DFT results

* M'-O4TaY in No. 13: HSE06@PBE calculated band-gap energy 5.9 eV [experiment: optical gap 5.1 eV (at an unstated temperature, from absorption and luminescence, on a powder)]